DFT results

crystal  symmetry  case  method  remark  ω_max(Γ) [cm-1]  observed
NbAsS  Immm  under uniaxial strain of +3% in the [001] direction  r2SCAN  without LO-TO splitting  311  -
Cu2Al  C2/m  cell parameters taken from Ag2Al  r2SCAN  without LO-TO splitting  165  -
HgGa4P4Se  R3m  biaxially strained by +1.5% in the (0001) plane, cell otherwise fixed  PET-MAD-S 1.6 (machine-learned potential)  without LO-TO splitting  367  -
TaWMo2N4  P-3m1  -  SevenNet-0 (machine-learned potential)  without LO-TO splitting  669  -
In7PAs6  R3m  -  CHGNet 0.3.0 (machine-learned potential)  without LO-TO splitting  218  -
ZrPt2SSe5  P3m1  +1.5% uniaxial strain along [0001]  r2SCAN+D3(BJ)  without LO-TO splitting  317  -
BaSrCd4In2Ga2  Amm2  -  PBEsol  without LO-TO splitting  191  -
B1 ScS  -  under uniaxial strain of +2.4% in the [110] direction  HSEsol  without LO-TO splitting  345  -
rocksaline MgMoN2  -  -  r2SCAN+D3(BJ)  without LO-TO splitting  804  -
NaAlAsH  P63mc  +1% uniaxial strain along [11-20]  r2SCAN  without LO-TO splitting  1676  -
Co3Ag2Al  C2/m  -  EAM (force field)  without LO-TO splitting  299  -
ZrW2Mo5  I4/mmm  cell parameters taken from TaW2Mo5  PET-OMat-S (machine-learned potential)  without LO-TO splitting  265  -
AgIn2NiBiSb  C2  under 8 GPa pressure  r2SCAN  without LO-TO splitting  192  -
Sc3ZnO  P6_3/m  -  PBEsol  without LO-TO splitting  594  -
ordered CdSe0.6Te0.4  Immm  -  PET-OMat-S (machine-learned potential)  without LO-TO splitting  140  -
WPtCu  P4/nmm  -  PBEsol  without LO-TO splitting  236  -
SrAuGa3  I4mm  -  PBEsol  without LO-TO splitting  202  -
ZnTe  P6_3mc  -  PBEsol  without LO-TO splitting  201  ZnTe (zinc blende, F-43m): highest zone-centre phonon = 177 cm⁻¹ (single crystal, 300 K, off-resonance Raman)
Pt2AgZn  P4/mmm  -  PBEsol  without LO-TO splitting  223  -
AgGaSn2  P4/mmm  -  HSE06  without LO-TO splitting  117  -
W2NiAl3  R-3m  under uniaxial strain of -1.5% in the [0001] direction  EAM (force field)  doubtful: it relaxed to a cell whose proportions differ from the given one's by over 8%; without LO-TO splitting  465  -
NiNbAl2  P4/mmm  -  PBEsol  without LO-TO splitting  398  -
ordered AlP0.5As0.5  P2_1/m  -  PBEsol  without LO-TO splitting  420  -
alpha-SnS  -  under uniaxial strain of -2.25% in the [010] direction  PBEsol  without LO-TO splitting  274  -